{"compound": "B31 NiSi", "method": "r²SCAN+rVV10", "density of states within about 0.2 eV of the Fermi energy [states/eV per atom]": 0.264}
{"compound": "FeCo5Al4", "space_group": "P4/mmm", "system": "at 20 GPa", "method": "PBEsol+SOC", "density of states within about 0.2 eV of the Fermi energy [states/eV per atom]": 0.449, "maximum spin magnetic moment on a single atom [Bohr magnetons]": 2.651, "magnitude of the largest atomic orbital magnetic moment [Bohr magnetons]": 0.045}
{"compound": "LuC2", "space_group": "#12", "method": "HSE06", "density of states within about 0.2 eV of the Fermi energy [states/eV per atom]": 0.062}
{"compound": "TaOsAgO6", "space_group": "#149", "method": "LDA", "density of states within about 0.2 eV of the Fermi energy [states/eV per atom]": 0.596, "spin polarization near the Fermi level [%]": 4.91, "maximum spin magnetic moment on a single atom [Bohr magnetons]": 0.671}
{"compound": "V3S2Se4", "space_group": "#156", "method": "rev-vdW-DF2", "density of states within about 0.2 eV of the Fermi energy [states/eV per atom]": 0.528, "spin polarization near the Fermi level [%]": -22.66, "maximum spin magnetic moment on a single atom [Bohr magnetons]": 0.785}
{"compound": "ZrV5C4", "space_group": "#156", "system": "keeping the ZrTi5C4 lattice", "method": "PBEsol", "remark": "doubtful: a control may not isolate what it is meant to, or may not be quite as described", "density of states within about 0.2 eV of the Fermi energy [states/eV per atom]": 0.851}
{"compound": "SrPd3Au2", "space_group": "#191", "method": "SCAN", "density of states within about 0.2 eV of the Fermi energy [states/eV per atom]": 0.550}
{"compound": "Mn2Zr2CSn2", "space_group": "I4/mmm", "system": "on the lattice of Mn2Zr2CGe2", "method": "PBEsol", "density of states within about 0.2 eV of the Fermi energy [states/eV per atom]": 0.646, "spin polarization near the Fermi level [%]": -18.55, "maximum spin magnetic moment on a single atom [Bohr magnetons]": 0.951, "magnetocrystalline anisotropy energy E_MCA (positive favors an easy axis) [meV per atom]": 0.029, "magnetocrystalline anisotropy constant K (K > 0 for an easy axis) [MJ/m³]": 0.324, "orbital magnetic moment of the most magnetic element [Bohr magnetons]": 0.017}
{"compound": "Ga3BP2Sb2", "space_group": "#8", "method": "WC", "density of states within about 0.2 eV of the Fermi energy [states/eV per atom]": 0.046}
{"compound": "Ba2WMoO6", "space_group": "#225", "system": "at 10 gigapascals", "method": "vdW-DF2", "density of states within about 0.2 eV of the Fermi energy [states/eV per atom]": 0.396}
{"compound": "La4RhAg3", "space_group": "Pmm2", "system": "-0.75% biaxial strain in the (100) plane", "method": "mBEEF", "density of states within about 0.2 eV of the Fermi energy [states/eV per atom]": 0.790}
{"compound": "TiNbGe2Si2", "space_group": "#22", "method": "r²SCAN+SOC", "density of states within about 0.2 eV of the Fermi energy [states/eV per atom]": 0.274}
{"compound": "Cr2Rh2C", "space_group": "R-3m", "method": "PBEsol", "density of states within about 0.2 eV of the Fermi energy [states/eV per atom]": 0.875}
{"compound": "IrGe", "space_group": "#62", "system": "at 3 gigapascals", "method": "PBEsol", "density of states within about 0.2 eV of the Fermi energy [states/eV per atom]": 0.551}
{"compound": "La2Ir3CuZn4", "space_group": "P-4m2", "method": "r²SCAN+D3(BJ)+SOC", "remark": "doubtful", "density of states within about 0.2 eV of the Fermi energy [states/eV per atom]": 0.371}
{"compound": "Ge3S4Te2", "space_group": "#156", "system": "biaxial ε_∥ = +0.5%, (0001) plane", "method": "r²SCAN-L", "density of states within about 0.2 eV of the Fermi energy [states/eV per atom]": 0.513}
{"compound": "V3Fe", "space_group": "Pm-3n", "method": "optB86b-vdW", "remark": "doubtful", "density of states within about 0.2 eV of the Fermi energy [states/eV per atom]": 0.791}
{"compound": "gray As", "space_group": "#166", "system": "uniaxial strain ε = +4.5% along [11-20]", "method": "HSE06+D3(BJ)", "remark": "doubtful: the k-mesh, or the interpolation on it, may be too coarse", "density of states within about 0.2 eV of the Fermi energy [states/eV per atom]": 0.052}
{"compound": "BaHfP2", "space_group": "#166", "method": "HSE06", "density of states within about 0.2 eV of the Fermi energy [states/eV per atom]": 0.087}
{"compound": "TaMo2Te6", "space_group": "P-6m2", "method": "HSE06", "density of states within about 0.2 eV of the Fermi energy [states/eV per atom]": 0.201}
{"compound": "MnFe2PtNi2", "space_group": "#12", "method": "PBEsol", "density of states within about 0.2 eV of the Fermi energy [states/eV per atom]": 0.971, "spin polarization near the Fermi level [%]": 2.70, "maximum spin magnetic moment on a single atom [Bohr magnetons]": 2.952}
{"compound": "WNb2S4Se2", "space_group": "#187", "method": "r²SCAN+D3(BJ)", "density of states within about 0.2 eV of the Fermi energy [states/eV per atom]": 0.645}
{"compound": "cubic Mn3Ga", "space_group": "#225", "method": "r2SCAN", "density of states within about 0.2 eV of the Fermi energy [states/eV per atom]": 0.613, "mean Fermi velocity ⟨v_F⟩ [10⁵ m/s]": 3.879, "spin polarization near the Fermi level [%]": -9.22, "maximum spin magnetic moment on a single atom [Bohr magnetons]": 3.685, "experiment": "Mn3Ga (I4/mmm): ordered moment = 3 μB (powder, for Mn, neutron diffraction)"}
{"compound": "SrLi4P2", "space_group": "#65", "method": "vdW-DF3-opt1", "density of states within about 0.2 eV of the Fermi energy [states/eV per atom]": 0.112}
{"compound": "NbGeAs", "space_group": "#129", "method": "LDA", "density of states within about 0.2 eV of the Fermi energy [states/eV per atom]": 0.326}
{"compound": "CaLaAlSn", "space_group": "#38", "system": "keeping the CaLaGaSn lattice", "method": "LDA", "density of states within about 0.2 eV of the Fermi energy [states/eV per atom]": 0.562, "mean Fermi velocity ⟨v_F⟩ [10⁵ m/s]": 3.085}
{"compound": "GdPdSn2", "space_group": "#129", "method": "r2SCAN", "density of states within about 0.2 eV of the Fermi energy [states/eV per atom]": 0.528, "spin polarization near the Fermi level [%]": -10.21, "maximum spin magnetic moment on a single atom [Bohr magnetons]": 6.843}
{"compound": "VO", "space_group": "#189", "method": "LDA", "density of states within about 0.2 eV of the Fermi energy [states/eV per atom]": 1.216, "maximum spin magnetic moment on a single atom [Bohr magnetons]": 0.000}
{"compound": "HfZrZn4", "space_group": "Immm", "method": "PBEsol", "density of states within about 0.2 eV of the Fermi energy [states/eV per atom]": 0.700}
{"compound": "Sc3Pd2Ag", "space_group": "P4/mmm", "method": "HSE06", "density of states within about 0.2 eV of the Fermi energy [states/eV per atom]": 0.467}
{"compound": "L12-ordered CoPt3", "system": "uniaxial strain ε = -1% along [001]", "method": "MS-PBEl", "density of states within about 0.2 eV of the Fermi energy [states/eV per atom]": 1.358, "mean Fermi velocity ⟨v_F⟩ [10⁵ m/s]": 3.279, "spin polarization near the Fermi level [%]": -48.96, "maximum spin magnetic moment on a single atom [Bohr magnetons]": 2.181, "experiment": "unstrained CoPt3 (L1_2 ordered, Pm-3m): ordered moment = 1.64 μB (for Co, bulk, chemically ordered, polarized neutron scattering)"}
{"compound": "ScTiAg4", "space_group": "#123", "system": "keeping the ScTiCu4 lattice", "method": "LDA", "density of states within about 0.2 eV of the Fermi energy [states/eV per atom]": 0.480, "spin polarization near the Fermi level [%]": 6.14, "maximum spin magnetic moment on a single atom [Bohr magnetons]": 0.224}